Calculated properties

Compound	Space group	Theory	Result	expt.
Cs2ThCl6	Fm-3m	DFT-PBEsol	calculated band gap 4.9 eV	-
Pb2OIF	Cmme	DFT-r2SCAN	density-of-states mass of the electrons 0.345 mₑ; electron mass in the lightest direction 0.272 mₑ; electron mass in the heaviest direction 0.527 mₑ; electrons' distance to the next band at their edge 0.22 eV; density-of-states mass of the holes 5.319 mₑ; hole mass in the lightest direction 0.89 mₑ	-
In2CaTe	I4/mmm	DFT-PBEsol	energy of formation -0.6 eV per atom	-
AgNH3Br	P2_1/m	r2SCAN+D4	static permittivity 7	-
Ga3Re2Sc3	P6_3/mcm	DFT-PBE	volume 17 Å³ per atom	-
NiAc3La	Pm-3m	DFT-r2SCAN	net moment 0.0 μB per atom	-
Li3Pb	Fm-3m	DFT-r2SCAN	volume 18 Å³ per atom	volume 18.69 Å³/atom (diffraction)
monoamminelithium chloride	Cmc2_1	DFT-HSE06	calculated least direct gap 6.44 eV	-